Computed values

At the PBEsol+DMFT level, FePtCu2 in I-4m2 shows a theoretical band gap of 0.00 eV.
According to vdW-DF, Nb$_{2}$Bi$_{2}$BaO$_{9}$ in I4/mmm has a theoretical band gap of 1.46 eV. Experiment gives Nb2Bi2BaO9 (I4/mmm) a band gap of 3.2 eV (powder, UV-visible absorption).
According to DFT (PBEsol), SnZrLaKO$_{6}$ in I$\bar{4}$ (-1% biaxial strain in the (110) plane) has a theoretical band gap of 3.89 eV.
According to HSE06 hybrid DFT, Ga2Al4P3As3 in Cm has a theoretical band gap of 2.01 eV.